DFT results

[PET-OMAD-S (machine-learned potential)] scandium(III) sulfide [Immm, no. 71] (remark: without LO-TO splitting): top optical phonon = 319 cm-1
[DFT-r2SCAN] Ni₉InSb₂ [P3̄m1, no. 164]: lattice constant a = 5.219 Å, lattice constant c = 6.376 Å, density = 9.788 g/cm³, mean distance to the nearest neighbour = 2.590 Å
[TPSS] Ga₂Se₂Te [I4₁md, no. 109]: volume = 29.8 Å³/atom; vs expt.: volume 28.26 Å³/atom (diffraction)
[PET-OMat-S (machine-learned potential)] SrAuCuGe₂ [I4̄m2, no. 119], biaxially strained by +2.25% in the (001) plane, cell otherwise fixed: lowest optical phonon at the zone centre (negative if imaginary) = 12.38 cm⁻¹
[DFT (LDA)] Zr₄GaSi [I422, no. 97]: density of states within about 0.2 eV of the Fermi level = 0.778 states/eV per atom
[PET-OMat-S (machine-learned potential)] In3Ga4P6As [R3m]: lowest optical phonon at the zone centre (negative if imaginary) = 33.77 cm⁻¹
[PET-MAD-S 1.6 (machine-learned potential)] Hg2ZnSSe2 [P3m1]: volume = 26.1 Å³/atom
[DFT-r2SCAN] MgZr₃N [Pmmm, no. 47], -2.4% isotropic strain within the (100) plane: lowest optical phonon at the zone centre (negative if imaginary) = 143.3 cm⁻¹
[DFT-HSE06] Cs₂ZnF₅ [P4/mmm, no. 123], +2% isotropic strain within the (001) plane (remark: without LO-TO splitting): top optical phonon = 459 cm-1
[DFT-HSE06] Sr4MgTe5 [I4/mmm]: calculated smallest direct gap = 2.279 eV
[HSE03] LiCd₂GaS₄ [I4̄2m, no. 121], -3% isotropic strain within the (001) plane: calculated band gap = 2.80 eV
[DFT-PBEsol] Co₂PtAl₃ [P4/mmm, no. 123]: volume = 12.3 Å³/atom
[DFT-PBEsol] Cu2ZnSiS4 [Pc], -0.75% biaxial strain in the (001) plane: lowest optical phonon at the zone centre (negative if imaginary) = 66.44 cm⁻¹, mean electronic relative permittivity = 7.759, long-wavelength refractive index (mean over directions) = 2.785
[DFT (LDA)] AuCu [I4₁/amd, no. 141]: density of states within about 0.2 eV of the Fermi level = 0.287 states/eV per atom, mean Fermi velocity = 11.21 10⁵ m/s
[HSE03] MoNiAl₂ [Fm3̄m, no. 225], +2% isotropic strain within the (001) plane (remark: without LO-TO splitting): top optical phonon = 321 cm-1
[vdW-DF] BiSbSTeSe [Cm, no. 8], +1% isotropic strain within the (100) plane: volume = 33.6 Å³/atom
[HSEsol] orthorhombic VIr, [100] axis strained uniaxially by -1.5%: calculated band gap = 0.00 eV
[DFT-HSE06] Sr4Pt [P2/m]: volume = 46.8 Å³/atom
[DFT-PBEsol] Ba₂FeAuN [P4/mmm, no. 123]: density of states within about 0.2 eV of the Fermi level = 0.760 states/eV per atom, spin polarisation near the Fermi level = -37.79 %, shear modulus (Hill average) = 31.39 GPa, Young's modulus (Hill average) = 81.27 GPa, elastic constant C11 = 112.7 GPa, elastic constant C12 = 28.37 GPa
[DFT-r2SCAN] ordered Ga₂Te₁.₅Se₁.₅ [P1, no. 1], external pressure of 8 GPa: static permittivity = 12.4
[DFT-HSE06] Nb₂Mn₃Si [R3̄m, no. 166]: net moment = 1.33 μB/atom
[DFT-r2SCAN] germanium monoxide [Imm2, no. 44]: calculated smallest direct gap = 2.813 eV
[DFT-HSE06] tetragonal yttrium oxyfluoride [P4/nmm, no. 129], [110]–[001] shear strain: +3%: calculated band gap = 6.63 eV; vs expt.: unstrained YOF (R-3m): band gap 7.2 eV (powder)
[DFT-HSE06] Ta₃W₅ [Im3̄m, no. 229]: volume = 16.5 Å³/atom